Calculated properties

Crystal	Space group	Case	Functional	VBM depth below vacuum [eV]	lab value
rhombohedral WS2	-	two-dimensional structure, 2-layer slab	TASK	5.41	WS2 (R3m): ionisation energy 5.74 eV (film, 1 layer)
RhAgRb2Cl6	-	film, in (10-10) orientation,, film thickness ~12 Å, plane indexed on the ordered lattice, K replacing the outermost Rb atoms	r²SCAN	5.30	-
TiBr2	C2/m, monoclinic	two-dimensional structure, 2-layer slab	r²SCAN+rVV10+SOC	4.52	-
(100)-oriented Ra2TeF2 surface	I4/mmm, tetragonal	8.9 Å thin film	HSE	2.58	-
La2OS2	-	film, in (010) orientation,, film thickness ~8 Å, plane indexed on the ordered lattice, Se replacing the outermost S atoms	HSE	5.27	-
TiCl2	-	Zr_Ti center in a sheet, substituted fraction x = 1/12	r²SCAN+D3(BJ)	4.35	-
(010)-oriented CdAg2SiS3Se surface	Cm, monoclinic	11.7 Å thin film	MS0	6.03	-
alpha-MgCl2	R-3m, rhombohedral	two-dimensional structure, 2-layer slab	LDA	8.59	-
(010)-oriented AlBa2SiP surface	P21/m, monoclinic	4.3 Å thin film	r²SCAN	2.09	-
(001)-oriented rutile HfO2 surface	-	4.8 Å thin film	HSE06@PBE	5.97	-
BaAgAsTe3	P21/m	(110) surface, 11.6 Å film	HSE	4.52	-
(0001)-oriented InCa3N3 surface	P63/m, hexagonal	5.0 Å thin film	r²SCAN+SOC	4.08	-